Calculated properties

Experimentally, CaTe (Fm-3m) has a volume of 31.93 Å³/atom (diffraction). When CaTe in No. 221 is calculated with r2SCAN+rVV10, the volume is 29.6 Å³/atom.
When BeTh2O4Se in Pbcm is calculated with HSE06, the volume is 14.3 Å³/atom.
We ran r2SCAN+rVV10 on HgAl₂Te₄ in No. 121 and found that its volume is 31.8 Å³/atom.
When Cu₅SnSb₃ in No. 44 is calculated with LDA, the volume is 17.3 Å³/atom.
When CsLu(CO₃)₂ in No. 119 is calculated with HSE06, the volume is 17.1 Å³/atom.
Measurements on BiAsO4 (I41/a) find a volume of 12.58 Å³/atom (diffraction). When tetrarooseveltite (BiAsO₄) is calculated with vdW-DF-cx, the volume is 12.7 Å³/atom.
Measurements on NaOH (P21/m) find a volume of 10.98 Å³/atom (diffraction). We ran r²SCAN on NaOH in No. 8 and found that its volume is 10.2 Å³/atom.
Experiment gives Al4SiC4 (P63mc) a volume of 11.20 Å³/atom (298 K, diffraction). We ran r²SCAN on alpha-Al₄SiC₄ and found that its volume is 11.2 Å³/atom.
We ran r²SCAN on Zr₇Ir₃ in No. 127 and found that its volume is 20.9 Å³/atom.
When Se₂Br₃Cl₃ in No. 2 is calculated with r2SCAN+D4, the volume is 29.6 Å³/atom.
We ran r²SCAN on LiMn2CuAs2 in P42/nmc and found that its volume is 17.0 Å³/atom.
When CsRbMg2H6 in Fm-3m is calculated with r²SCAN, the volume is 14.6 Å³/atom.
We ran r2SCAN+rVV10 on KNbOBr4 in C2 and found that its volume is 27.1 Å³/atom.
Experimentally, Na2SO4 (Fddd) has a volume of 12.67 Å³/atom (diffraction). When thenardite (Na2SO4) in Fddd is calculated with r2SCAN+rVV10, the volume is 12.2 Å³/atom.
When Ta3O6N in Cc is calculated with r²SCAN, the volume is 11.9 Å³/atom.
When MgPdZn in No. 62 is calculated with r²SCAN, the volume is 15.8 Å³/atom.
We ran PBE on Sc₃Re₂Ga₃ in No. 193 and found that its volume is 17.4 Å³/atom.
We ran r²SCAN on PdAu2 in I41/amd and found that its volume is 16.6 Å³/atom.
When Ga₃Te₄Cl in No. 8 is calculated with r2SCAN+rVV10, the volume is 31.1 Å³/atom.
We ran r²SCAN on AgAsS in Pnma and found that its volume is 23.4 Å³/atom.
We ran r2SCAN+rVV10 on GaGeTe in No. 164 and found that its volume is 27.6 Å³/atom.
We ran r²SCAN on CsNa₂LuF₆ in No. 4 and found that its volume is 17.1 Å³/atom.
When Cd(OH)2 (Cm) is measured, the volume is 9.85 Å³/atom (diffraction). When hexagonal Cd(OH)₂ is calculated with r²SCAN, the volume is 10.0 Å³/atom.
We ran r2SCAN+rVV10 on SiOS in No. 36 and found that its volume is 18.1 Å³/atom.
We ran PBEsol on ZrNbC₂ in No. 166 and found that its volume is 11.8 Å³/atom.
We ran r2SCAN+rVV10 on BiSnSe2Br in C2/m and found that its volume is 30.0 Å³/atom.
When PbIBr in No. 62 is calculated with r2SCAN+rVV10, the volume is 33.6 Å³/atom.
When CsNbMoN4 in P31c is calculated with r²SCAN, the volume is 21.2 Å³/atom.
We ran r2SCAN+rVV10 on Cd2WO4F2 in Fmm2 and found that its volume is 13.6 Å³/atom.
We ran r²SCAN on SrZnIn in No. 194 and found that its volume is 27.4 Å³/atom.
We ran r2SCAN+D4 on GeSeF₂ in No. 119 and found that its volume is 18.8 Å³/atom.
When V₂WOs₂Si in No. 65 is calculated with r²SCAN, the volume is 13.5 Å³/atom.